tetragonal PbTiO3 ((001)-plane biaxial strain: +1.6%) was studied in PW91, where its computed energy band gap equals 1.74 eV.
NbMn2Al (Fm-3m, cubic) (fixed NbRu2Al cell) was studied in LAK, where its computed energy band gap equals 0.00 eV.
Within DFT-r2SCAN, defect chalcopyrite CdGa2Se4 (I-4) (+1.5% biaxial strain in the (110) plane) is found to have a computed energy band gap of 1.81 eV. Experiment gives unstrained CdGa2Se4 (I-4) a band gap of 2.43 eV.
V2CO (R-3m, rhombohedral) (under an applied pressure of 1.5 GPa) was studied in DFT-r2SCAN, where its computed energy band gap equals 0.00 eV.
Within GW (G₀W₀@PBE), ordered Si0.5Sn0.5 (P63mc, hexagonal) is found to have a computed energy band gap of 0.61 eV.
Within DFT-PBE, W5MoN6 (P-6m2) (+1.5% biaxial strain in the (0001) plane) is found to have a computed energy band gap of 0.00 eV.
CrMoB2 (I-4m2, tetragonal) was studied in DFT-r2SCAN, where its computed energy band gap equals 0.00 eV.
Within DFT-PBE, Pb2SSe (P4/mmm) (at 1 GPa) is found to have a computed energy band gap of 0.29 eV. In the lab, PbS0.5Se0.5 (alloy, Fm-3m) at ambient pressure shows a band gap of 0.33 eV (300 K).
A free-standing 2D crystal of GeSb2Se4 (+2% in-plane biaxial strain) was studied in LDA (VWN), where its computed energy band gap equals 0.00 eV.
γ-Si3N4 ((110)-plane biaxial strain: -0.8%) was studied in HSE06@PBE, where its computed energy band gap equals 4.69 eV. When unstrained Si3N4 (Fd-3m) is measured, the band gap is 4.85 eV (powder, soft X-ray emission and absorption).
Within DFT-PBEsol, LiMg14MnO16 (P4/mmm, tetragonal) is found to have a computed energy band gap of 0.00 eV.
Within DFT-PBEsol, Si (Pm-3m) (-2% biaxial strain in the (111) plane) is found to have a computed energy band gap of 0.00 eV. Experimentally, unstrained Si (phase not stated) has a band gap of 1.17 eV (near 0 K).
AsF5 (I4/m) (+1% biaxial strain in the (001) plane, other dimensions held) was studied in GW (G₀W₀@PBE), where its computed energy band gap equals 7.77 eV.
VSi3C4 (P3m1, trigonal) was studied in vdW-DF2, where its computed energy band gap equals 0.00 eV.
Within DFT-PBEsol, Ta2InSnS4 (P-6m2) (-1.5% uniaxial strain along [0001]) is found to have a computed energy band gap of 0.00 eV.
InGa2Al3P6 (Pm) (+1.5% biaxial strain in the (010) plane) was studied in HSE06@PBE, where its computed energy band gap equals 2.09 eV.